First-principles data

| Compound | Symmetry | Case | Functional | Remark | Result | experimental value |
|---|---|---|---|---|---|---|
| Y₂GaN₃ | I4/mmm | - | DFT (PBEsol) | doubtful | mean electronic relative permittivity 11.92; long-wavelength refractive index (mean over directions) 3.453 | - |
| O2-lithium cobalt oxide | - | - | DFT (PBEsol) | doubtful | mean electronic relative permittivity 8.863; long-wavelength refractive index (mean over directions) 2.977 | - |
| MgCdZnSe₃ | P3m1 | - | DFT (PBEsol) | doubtful | mean electronic relative permittivity 6.574; long-wavelength refractive index (mean over directions) 2.564 | - |
| NaScZn₄N₄ | P2/m | - | DFT (PBEsol) | doubtful | mean electronic relative permittivity 8.617; long-wavelength refractive index (mean over directions) 2.936 | - |
| rock-salt aluminum nitride | - | [001], [110] shear strain component = +1.2% | PBE+D3(BJ) | - | mean electronic relative permittivity 5.145 | unstrained AlN (P63mc): electronic permittivity = 4.6 |
| In₂AlP₂As | Cm | +2% axial strain along [010] at fixed cross-section | DFT (PBEsol) | doubtful | mean electronic relative permittivity 11.41; long-wavelength refractive index (mean over directions) 3.378 | - |
| GaAlP₂ | R3m | biaxially strained by +2.4% in the (0001) plane | DFT (PBEsol) | doubtful | mean electronic relative permittivity 9.714 | - |
| CdZn₃Te₄ | P3m1 | biaxially strained by +1.2% in the (0001) plane | DFT (PBEsol) | doubtful | mean electronic relative permittivity 9.056; long-wavelength refractive index (mean over directions) 3.009 | - |
| GaAlPAs | Pmm2 | +1% (001) biaxial strain, out-of-plane dimension fixed | DFT (PBEsol) | doubtful | mean electronic relative permittivity 10.68; long-wavelength refractive index (mean over directions) 3.267 | - |
| InGaAl2N4 | P3m1 | +2% uniaxial strain along [0001] | DFT (PBE) | doubtful | mean electronic relative permittivity 6.021; long-wavelength refractive index (mean over directions) 2.454 | - |
| TlI | Fm-3m | +1% biaxial strain in the (001) plane, other dimensions held | DFT-LDA | - | mean electronic relative permittivity 5.686 | unstrained TlI (Cmcm): electronic permittivity = 7.7 (square of refractive index, labelled sodium D line) |
| HfTi₃O₈ | Cmmm | - | DFT (PBEsol) | - | mean electronic relative permittivity 7.027; long-wavelength refractive index (mean over directions) 2.651 | - |
| zinc-blende aluminum phosphide | F-43m | - | PBE+D3 | - | mean electronic relative permittivity 8.091; long-wavelength refractive index (mean over directions) 2.844; birefringence (extraordinary less ordinary index) 0.000 | electronic permittivity = 7.5 (300 K), refractive index = 3 (zincblende, 298 K) |
| wurtzite BeTe | P63mc | - | DFT (PBE) | - | mean electronic relative permittivity 7.501 | BeTe (F-43m): electronic permittivity = 6.9 |
| 2H-gallium phosphide | - | biaxially strained by +1.5% in the (0001) plane | DFT (PBEsol) | doubtful | mean electronic relative permittivity 10.55; long-wavelength refractive index (mean over directions) 3.248 | unstrained GaP (F-43m): refractive index = 3.31; unstrained GaP (zincblende, F-43m): electronic permittivity = 9.11 (300 K, derived from refractive index data) |
| K₄CdP₂ | R-3m | uniaxial strain ε = -1.6% along [11-20] | r2SCAN meta-GGA | doubtful | mean electronic relative permittivity 4.460; long-wavelength refractive index (mean over directions) 2.112 | - |
| tetragonal lead titanate | - | - | DFT (PBE) | - | mean electronic relative permittivity 7.019; long-wavelength refractive index (mean over directions) 2.649; birefringence (extraordinary less ordinary index) -0.107 | electronic permittivity = 7 (300 K), refractive index = 2.668 (ceramic, at 633 nm) |
| MgCdZn2O4 | Pmm2 | -1% biaxial strain in the (100) plane | DFT-LDA | doubtful | mean electronic relative permittivity 5.162; long-wavelength refractive index (mean over directions) 2.272 | - |
| Li₄SrTe₂Br₂ | P4/mmm | - | DFT (PBE) | - | mean electronic relative permittivity 3.843 | - |
| Sr₂PbSnO₆ | I4/m | - | DFT (PBE) | doubtful | mean electronic relative permittivity 5.838; long-wavelength refractive index (mean over directions) 2.416 | - |
| In₂AlN₃ | R3 | - | DFT (PBE) | doubtful | mean electronic relative permittivity 7.380; long-wavelength refractive index (mean over directions) 2.716 | - |
| cesium germanium iodide | R3m | biaxially strained by +1% in the (11-20) plane | DFT (PBEsol) | doubtful | mean electronic relative permittivity 7.590; long-wavelength refractive index (mean over directions) 2.755 | - |
| zinc oxide | P4₂/mnm | biaxially strained by -0.5% in the (001) plane | DFT (PBE) | doubtful | mean electronic relative permittivity 5.192; long-wavelength refractive index (mean over directions) 2.279 | unstrained ZnO (P63mc): electronic permittivity = 3.73, refractive index = 2.02 |
| VCoSi | F-43m | +1% uniaxial strain along [001] | DFT (PBE) | doubtful | mean electronic relative permittivity 28.37 | - |